Computed values

compound & space group & theory & remark & result & expt. \\
\hline
CdCl2-type NiCl2 & R-3m & MS2 & - & site-resolved spin magnetic moment of Ni 1.61 μ_B & ordered moment 2.11 μB (for Ni) \\
defect chalcopyrite ZnGa2Se4 & - & optB86b-vdW & - & formation energy from the elements -0.62 eV per atom & - \\
CsSmCdSe3 & Cmcm & r2SCANh & 4f levels left out & theoretical E_g 3.15 eV & band gap 2.47 eV (single crystal, (010) face) \\
C15 TaV2 & - & revPBE+D3 & - & elastic stiffness coefficient c33 289 GPa; elastic stiffness coefficient c44 38.8 GPa; elastic stiffness coefficient c66 38.8 GPa & - \\
uranium ruthenium silicide (URu2Si2) & I4/mmm & DFT (PBE) & in its own antiferromagnetic order & total magnetic moment per atom 0.00 Bohr magnetons per atom & - \\
cubic BaZrO3 & - & B3LYP & of the electrons alone, at long wavelengths & optical index n 2.05; Δn 0.000 & - \\
α-MoO3 & Pnma & BEEF-vdW & - & atomic volume 14.4 Å3/atom & volume 12.69 Å³/atom (diffraction) \\
Cs2ZnGe3Se8 & P212121 & r2SCAN-L & - & formation energy from the elements -0.73 eV per atom & - \\
LiBaB9O15 & R-3c & SCAN & - & unit-cell edge length a 11.002 Å; c-axis length 17.000 Å & a = 10.964, c = 17.033 Å (293 K, diffraction) \\
copper iron selenide (CuFeSe2) & P-42m & r2SCAN+D4 & in its own antiferromagnetic order & total magnetic moment per atom 0.00 Bohr magnetons per atom & - \\
C14 TiMn2 & - & r2SCAN+D4 & - & atomic volume 14.0 Å3/atom & volume 13.38 Å³/atom (diffraction) \\
Cu & - & B3LYP & - & unit-cell edge length a 3.689 Å & a = 3.615 Å (fcc, precise measurement) \\